{"compound": "TiCr2Po4", "space_group": "C2/m, #12", "method": "DFT-r2SCAN", "volume [Å³ per atom]": 28}
{"compound": "CdIn2SnP4", "space_group": "I-42m", "method": "r²SCAN+rVV10", "volume [Å³ per atom]": 25}
{"compound": "strontium silver antimonide (Sr3Ag4Sb4)", "space_group": "Immm, #71", "method": "DFT-r2SCAN", "volume [Å³ per atom]": 26}
{"compound": "lithium zinc oxide (Li6ZnO4)", "space_group": "P4_2/nmc, #137", "method": "DFT-r2SCAN", "volume [Å³ per atom]": 9}
{"compound": "silver cadmium indium selenide (AgCd2InSe4)", "space_group": "Pmn2_1, #31", "method": "r²SCAN+rVV10", "volume [Å³ per atom]": 28}
{"compound": "Sc6Sn2O", "space_group": "Fm-3m", "method": "DFT-r2SCAN", "volume [Å³ per atom]": 20}
{"compound": "intermetallic MgPd6Cu2", "space_group": "P4_2/mnm, #136", "method": "DFT-r2SCAN", "volume [Å³ per atom]": 14}
{"compound": "magnesium titanium fluoride (MgTiF6)", "space_group": "R-3, #148", "method": "r²SCAN+rVV10", "volume [Å³ per atom]": 12}
{"compound": "La2CoGaO6", "space_group": "R-3", "method": "r²SCAN+rVV10", "volume [Å³ per atom]": 11}
{"compound": "gadolinium yttrium vanadium oxide (Gd3YV4O16)", "space_group": "C222, #21", "method": "r²SCAN+U", "volume [Å³ per atom]": 14}
{"compound": "Sc3AsTe2", "space_group": "C2/m, #12", "method": "DFT-PBEsol", "volume [Å³ per atom]": 23}
{"compound": "zinc oxide (ZnO)", "method": "B3LYP", "volume [Å³ per atom]": 12, "experimental value": "volume = 11.90 Å³/atom (293 K, diffraction)"}
{"compound": "intermetallic Mg2ZrSn", "space_group": "Fm-3m, #225", "method": "DFT-r2SCAN", "volume [Å³ per atom]": 22}
{"compound": "δ-WN", "space_group": "P-6m2, #187", "method": "DFT-r2SCAN", "volume [Å³ per atom]": 10, "experimental value": "volume = 10.23 Å³/atom (diffraction)"}
{"compound": "intermetallic MgPdIn4", "space_group": "I4/mcm, #140", "method": "DFT-r2SCAN", "volume [Å³ per atom]": 22}
{"compound": "KZn4Sb3O12", "space_group": "R3, #146", "method": "DFT-HSE06", "volume [Å³ per atom]": 13, "experimental value": "volume = 12.44 Å³/atom (293 K, diffraction)"}